First-principles data

[GFN1-xTB (tight binding)] InN (F-43m), at 4.5 GPa: mean atomic volume = 16.5 Å^3/atom [measured: InN (P63mc) at ambient pressure: volume = 15.39 Å³/atom (diffraction)]
[DFT (PBEsol)] YGaAlN3 (Imm2), +2.4% biaxial strain in the (001) plane: mean atomic volume = 11.3 Å^3/atom
[DFT (r2SCAN)] Ga7InP8 (P3m1): mean atomic volume = 21.2 Å^3/atom
[DFT (r2SCAN)] Al2As3Ga (P3m1), +1.2% (0001) biaxial strain: mean atomic volume = 23.4 Å^3/atom
[DFT (PBE)] AlMo (Cmmm): mean atomic volume = 15.3 Å^3/atom
[DFT (PBEsol)] Sn5Ge11 (Pm), +0.8% biaxial strain in the (001) plane: mean atomic volume = 26.7 Å^3/atom
[PET-OMAD-S (machine-learned potential)] LiO3Os (R-3c), +3% (0001) biaxial strain: mean atomic volume = 10.0 Å^3/atom
[rev-vdW-DF2] Bi2Ge2Te5 (R3m), +1% (0001) biaxial strain: mean atomic volume = 32.2 Å^3/atom
[DFT (PBEsol)] AgAuSb3 (C2): mean atomic volume = 24.2 Å^3/atom
[DFT (PBEsol)] Ge3N8Si2Sn (Pm), -0.8% (001) biaxial strain: mean atomic volume = 12.2 Å^3/atom
[DFT-LDA] GeS2 (P42/nmc): mean atomic volume = 20.9 Å^3/atom [measured: GeS2 (I-42d): volume = 22.88 Å³/atom (diffraction)]
[DFT (PBE)] Li2NbSbO6 (R3): mean atomic volume = 10.7 Å^3/atom
[DFT (r2SCAN)] Cl7Tl4 (R-3m), at 4 GPa: mean atomic volume = 26.7 Å^3/atom
[DFT-LDA] CoSiC (F-43m): mean atomic volume = 10.0 Å^3/atom
[PET-MAD-S 1.6 (machine-learned potential)] MoO12W3 (P4mm), -0.75% (001) biaxial strain: mean atomic volume = 13.9 Å^3/atom
[GFN1-xTB (tight binding)] CuPt-ordered AlAs2Ga: mean atomic volume = 22.8 Å^3/atom
[AM05] Al4Ni3Pt (Pm): mean atomic volume = 12.6 Å^3/atom
[MACE-MPA-0 (machine-learned potential)] Cu3NaO2 (R-3m), at 10 GPa (remark: doubtful: it relaxed to a cell whose proportions differ from the given one's by over 8%): mean atomic volume = 13.3 Å^3/atom
[DFT (PBE)] B2 AgMg, +3% (001) biaxial strain: mean atomic volume = 19.1 Å^3/atom [measured: unstrained AgMg (Pm-3m): volume = 18.00 Å³/atom (diffraction)]
[DFT (PBEsol)] Ce3Cl3O6Ta (P63/m), +2.4% (0001) biaxial strain: mean atomic volume = 15.5 Å^3/atom [measured: unstrained Ce3Cl3O6Ta (P63/m): volume = 15.49 Å³/atom (diffraction)]
[PET-OMat-S+D3(BJ) (machine-learned potential)] Ba4CaO5 (I4/mmm), -0.8% (100) biaxial strain: mean atomic volume = 20.1 Å^3/atom
[rev-vdW-DF2] Mo4Se7Te (Cm), ε_[001] = +1%, uniaxial: mean atomic volume = 21.3 Å^3/atom
[GFN1-xTB (tight binding)] AsGa (R-3m): mean atomic volume = 25.5 Å^3/atom [measured: AsGa (F-43m): volume = 22.59 Å³/atom (diffraction)]
[EAM (force field)] TaNiAl2 (I-4m2) (remark: doubtful: it relaxed to a cell whose proportions differ from the given one's by over 8%): mean atomic volume = 15.2 Å^3/atom
[SevenNet-l3i5 (machine-learned potential)] InN2OTa (C2/m), at 12 GPa: mean atomic volume = 11.7 Å^3/atom
[DFT-LDA] cubic perovskite AlLaO3, +0.8% (001) biaxial strain: mean atomic volume = 10.6 Å^3/atom [measured: unstrained AlLaO3 (Pm-3m): volume = 11.11 Å³/atom (diffraction)]
[DFT (PBE)] Pd2Si (Fm-3m), +0.5% (001) biaxial strain: mean atomic volume = 15.6 Å^3/atom [measured: unstrained Pd2Si (P-62m): volume = 13.94 Å³/atom (diffraction)]
[DFT (PBEsol)] Al2LuO6Y (P-3m1), at 10 GPa: mean atomic volume = 10.8 Å^3/atom
[SevenNet-0 (machine-learned potential)] La2MoN6W (Pmm2), at 2.5 GPa: mean atomic volume = 13.5 Å^3/atom
[SevenNet-l3i5 (machine-learned potential)] FeRu (P4/mmm): mean atomic volume = 12.3 Å^3/atom
[MACE-MPA-0 (machine-learned potential)] PtSi4Ta3 (Pm) (remark: doubtful: it relaxed to a cell whose proportions differ from the given one's by over 8%): mean atomic volume = 15.3 Å^3/atom
[DFT (PBEsol)] Hf3N8W5 (Pmm2): mean atomic volume = 10.4 Å^3/atom